DFT results

1. Ca$_2$Ir$_3$PtSn$_4$ [P$\bar{4}$m2, tetragonal]: r2SCAN meta-GGA permittivity at 633 nm (ε1) -6.9, permittivity at 633 nm (ε2) 13
2. La$_2$FeAuN [P4/mmm, tetragonal]: r2SCAN meta-GGA volume 20.9 Å³ per atom
3. La2TiRh4Si3 [P-4m2]: r2SCAN meta-GGA interband ε2 (0.5 eV) 51, interband ε2 (0.75 eV) 46, interband ε2 (1 eV) 33, interband ε2 (1.25 eV) 28, interband ε2 (1.5 eV) 17, interband ε2 (2 eV) 16
4. defect chalcopyrite MnGa$_2$S$_4$: r2SCAN meta-GGA bulk over shear modulus 1.83, longitudinal sound speed 4.69 km/s, transverse sound speed 2.64 km/s, mean sound speed 2.94 km/s, Debye temperature 313 K, minimum lattice thermal conductivity 0.71 W/(m K)
5. C7H7CuINO [P212121]: r²SCAN+rVV10 mean Bader charge (N) -1.31 e, mean Bader charge (H) 0.08 e, mean Bader charge (Cu) 0.46 e, mean Bader charge (C) 0.27 e, mean Bader charge (O) -1.19 e, mean Bader charge (I) -0.45 e
6. Zr2Ta4Sn3C3 [C2/c]: r2SCAN meta-GGA electrons per atom (filled shells, Zr 4d) 3.1, band centre from the Fermi level (filled shells, Zr 4d) -3.23 eV, electrons per atom (filled shells, Ta 5d) 3.9, band centre from the Fermi level (filled shells, Ta 5d) -3.44 eV, electrons per atom (filled shells, Sn 5s) 1.4, band centre from the Fermi level (filled shells, Sn 5s) -8.14 eV
7. CsYbP$_2$O$_7$ [P2$_1$/c, monoclinic]: r²SCAN shifted to the HSE06 gap refractive index at 589 nm (at 26° from a) 1.53, refractive index at 589 nm (along b) 1.54, refractive index at 589 nm (at 40° from c) 1.54
8. ScFeRh$_{14}$ [P4/mmm, tetragonal]: r2SCAN meta-GGA field gradient Vzz (Sc) -0.20 ×10²¹ V/m², field gradient's asymmetry (Sc) 0.00, quadrupole coupling size (Sc) 1.08 MHz, highest NQR line (Sc) 0.231 MHz, field gradient Vzz (Fe) -0.46 ×10²¹ V/m², field gradient's asymmetry (Fe) 0.00
9. cubic K-Zn compound KZn13 [Fm-3c, no. 226]: r2SCAN meta-GGA volume 16.0 Å³ per atom [observed: volume = 16.94 Å³/atom (diffraction)]
10. K$_2$LiGa$_3$F$_{12}$ [R$\bar{3}$m, rhombohedral]: r2SCAN meta-GGA nearest neighbours (Ga–F) 1.82 Å, nearest neighbours (Li–F) 2.02 Å, nearest neighbours (K–F) 2.82 Å
11. Pt2InGa [Pmmn]: r2SCAN meta-GGA (remark: elastically unstable) density 13 g/cm³
12. cubic Sc-Nb-Mo compound ScNbMo4 [F-43m, no. 216]: r2SCAN meta-GGA colour CIELAB (L*) 85, colour CIELAB (a*) -2, colour CIELAB (b*) 2, colour CIELAB (C*) 3
13. BiSeI [Pnma, orthorhombic]: HSE06 hybrid DFT theoretical band gap 2.17 eV [observed: optical gap = 1.32 eV (light polarised E perpendicular to c)]
14. V$_3$SeI$_7$ [P1, triclinic]: r²SCAN+U+rVV10 mean electron effective mass 4.30 electron masses
15. KH$_2$PO$_3$S [Cm, monoclinic]: r2SCAN meta-GGA mean electron effective mass 0.47 electron masses
16. La$_2$CoCu$_3$As$_4$ [P$\bar{4}$m2, tetragonal]: r2SCAN meta-GGA band centre from the Fermi level (filled shells, Cu 3d) -3.78 eV, electrons per atom (filled shells, As 4s) 1.6, band centre from the Fermi level (filled shells, As 4s) -11.68 eV, electrons per atom (filled shells, As 4p) 3.8, band centre from the Fermi level (filled shells, As 4p) -4.06 eV